Computed values

1. Co2NiGe [P4/mmm]: r2SCAN largest spin moment within a sphere 1.66 μB, best other order less best altermagnet -335 meV per magnetic atom
2. Cs3CrS4 [Cm]: r²SCAN+rVV10 largest spin moment within a sphere 1.03 μB
3. Li5OsO6 [C2/m]: r2SCAN largest spin moment within a sphere 0.41 μB
4. SrCaCoO4 [P-1]: r²SCAN+U largest spin moment within a sphere 2.93 μB
5. Ag2CuF6 [P21/c]: r²SCAN+U largest spin moment within a sphere 0.79 μB, best other order less best altermagnet -2.5 meV per magnetic atom
6. Ba5Bi3O [I4/mcm]: r²SCAN+rVV10 largest spin moment within a sphere 0.22 μB, best other order less best altermagnet -12 meV per magnetic atom
7. Ba2CoMoO6 [Fm-3m]: r²SCAN+U largest spin moment within a sphere 2.64 μB; vs experimental value: ordered moment 2 μB (for Co, 4 K, neutron diffraction)
8. Rb2CaVF6 [Fm-3m]: r²SCAN+U largest spin moment within a sphere 2.27 μB
9. EuBi2O4Br [P4/mmm]: r2SCAN largest spin moment within a sphere 6.00 μB
10. Sr2MnMoO6 [P1]: r²SCAN+U largest spin moment within a sphere 3.32 μB, best other order less best altermagnet -2.1 meV per magnetic atom; vs experimental value: Sr2MnMoO6 (P21/c): ordered moment 4.17 μB (for Mn, 1.8 K, neutron powder diffraction)
11. ReBrCl3 [C2/m]: r²SCAN+rVV10 largest spin moment within a sphere 0.99 μB
12. MnNb2O6 (manganese niobate) [C2/m]: r²SCAN+U largest spin moment within a sphere 4.19 μB
13. Y2CoAl3 [R-3m]: r2SCAN largest spin moment within a sphere 1.53 μB
14. Fe2HfSb [Fm-3m]: r2SCAN largest spin moment within a sphere 1.70 μB
15. Ti2ZnIn [P4/mmm]: r2SCAN largest spin moment within a sphere 0.99 μB, best other order less best altermagnet -106 meV per magnetic atom
16. Sc5In [Cmmm]: r2SCAN largest spin moment within a sphere 0.45 μB
17. MnNiPd2 [I4/mmm]: r2SCAN largest spin moment within a sphere 4.07 μB
18. RaLa2FeS5 [I4/mcm]: r2SCAN largest spin moment within a sphere 3.25 μB
19. V2RhIr [Amm2]: r2SCAN largest spin moment within a sphere 0.37 μB, mean spin splitting in the top 1 eV of filled states 0.016 eV, mean spin splitting in the bottom 1 eV of empty states 0.026 eV, best other order less best altermagnet -0.6 meV per magnetic atom
20. YZrCo2Zn [Imm2]: r2SCAN largest spin moment within a sphere 1.00 μB
21. Rb3Ba2NpSe6 [C2/m]: r²SCAN+rVV10 largest spin moment within a sphere 2.66 μB
22. WO(AsO4) [C2/c]: r²SCAN+U largest spin moment within a sphere 0.43 μB, mean spin splitting in the top 1 eV of filled states 0.175 eV, mean spin splitting in the bottom 1 eV of empty states 0.027 eV
23. BaSrCu2O4 [Amm2]: r²SCAN+U largest spin moment within a sphere 0.56 μB
24. KMgNiAtO6 [P312]: r²SCAN+U largest spin moment within a sphere 1.70 μB